First-principles data

Formula  Symmetry  observed  Method  Volume [Å³ per atom]
RuY2La  Pnma  -  r²SCAN  28.4
Ni16V6Si7  Fm-3m  -  r²SCAN  11.5
PbCN2  Pnma  PbCN2 (Pna21): volume = 15.75 Å³/atom (diffraction)  r²SCAN+rVV10  15.5
C5H3N2S2  P21  volume = 12.43 Å³/atom (296 K, diffraction)  r²SCAN+rVV10  11.6